Computed values

WC run on barium zirconium sulfide (P3m1), (112̄0) surface plane, 8.9 Å film finished: computed minimum direct band gap = 1.718 eV [measured: bulk BaZrS3 (distorted perovskite, Pnma): band gap = 1.81 eV (ceramic, 300 K, photoluminescence)]
HSE06@PBE run on Li₂AlGaO₄ (Pc) finished: computed energy band gap = 5.99 eV
DFT (PBEsol) run on tungsten diselenide, free-standing 2D crystal finished: electron affinity χ = 3.46 eV
DFT-LDA run on SnSi₅C₄Ge₂ (P3m1), Ga_Si defect (site 3 of 5), 5% Ga finished: near-Fermi-level density of states (DOS, window half-width ≈ 0.4 eV) = 0.117 states/eV per atom
DFT (PBE) run on Ga₂NAs (R3m), (112̄0) surface plane, 5.4 Å film finished: near-Fermi-level density of states (DOS, window half-width ≈ 0.2 eV) = 0.444 states/eV per atom
DFT (r2SCAN) run on Sr₄MgZnN₄ (Cmmm), (100) surface plane, 8.1 Å film finished: electron affinity χ = 2.70 eV
HSE06@PBE run on Cs2PtCl6 (Fm-3m), neutral Pt vacancy, 36-atom cell (remark: doubtful) finished: computed widest DOS gap near the Fermi level EF = 1.888 eV [measured: undoped Cs2PtCl6 (Fm-3m): optical gap = 2.16 eV (powder)]
DFT-LDA run on In4AlGaP3As3 (Cm) finished: In₄Ga₂P₃As₃–In₄Al₂P₃As₃ mixing energy (P1 endmembers as reference) = -1.692 meV/atom